Sr2HfRuO6 (I4/m), -2.4% [110] uniaxial strain by revPBE -> density of states within about 0.2 eV of the Fermi level 0.276 states/eV per atom, spin polarisation near the Fermi level -99.04 %, largest spin moment on one atom 1.341 μB
SiC (P63/mmc), at 2 GPa by HSE06 hybrid DFT -> calculated smallest direct gap 1.310 eV [expt.: SiC (3C, F-43m) at ambient pressure: smallest direct gap = 6.0 eV (298 K)]
scheelite-type KO4I by MACE-MPA-0 (machine-learned potential) -> volume 19.0 Å³ per atom [expt.: volume = 17.49 Å³/atom (diffraction)]
SrCaTi2O6 (Cmmm), +1% biaxial strain in the (001) plane by RPBE+U -> energy relative to the unstrained cell 2.016 meV/atom, mean in-plane stress, positive in tension 2.587 GPa
HfMo2N3 (C2/m), +1.6% equibiaxial strain in (010) by DFT (PBEsol) -> volume 10.6 Å³ per atom
WTiV2O8 (Pm) by DFT (PBE) -> shortest distance from W to its first shell of neighbours 1.893 Å, longest distance from W to its first shell of neighbours 2.016 Å
B4N3As (P-6m2), in the B4N3P lattice by PBE+D3(BJ) -> calculated smallest direct gap 0.566 eV
Ti5C2N3 (I4/mmm), +0.5% equibiaxial strain in (110) by GFN1-xTB (tight binding) -> energy relative to the unstrained cell 0.804 meV/atom, mean in-plane stress, positive in tension 2.196 GPa
potassium lutetium sulfide (R-3m), under 0.5 GPa by HSE06@PBE -> calculated smallest direct gap 4.322 eV
Zr3InN4 (Pm-3m) by DFT (PBEsol) -> energy of formation -1.32 eV per atom
HfSn3O8 (C222), in the HfTi3O8 lattice by DFT (PBEsol) -> calculated smallest direct gap 3.708 eV
ordered In0.75Ga0.25Te, nanosheet, in-plane strain: +4.5%, biaxial by TPSS -> mean electron mass 0.14 electron masses
wurtzite ZnO (P63mc) by DFT (PBEsol) -> lattice constant a 3.231 Å, lattice constant c 5.216 Å, density 5.730 g/cm³, mean distance to the nearest neighbour 1.970 Å [expt.: a = 3.25 Å (wurtzite, bulk), density = 5.6 g/cm³ (pigment)]
Al (Fm-3m) by PBEsol+SOC -> density of states within about 0.2 eV of the Fermi level 0.407 states/eV per atom, mean Fermi velocity 14.46 10⁵ m/s
Li2BiPF12 (P-1) by DFT (PBEsol) -> shear modulus (Hill average) 15.91 GPa, Young's modulus (Hill average) 38.37 GPa, Poisson's ratio (Hill average) 0.206, longitudinal speed of sound in a polycrystal 3.229 km/s, transverse speed of sound in a polycrystal 1.965 km/s
MgCdSTe (P3m1), +1% equibiaxial strain in (0001) by PW91 -> energy relative to the unstrained cell 1.223 meV/atom, mean in-plane stress, positive in tension 0.685 GPa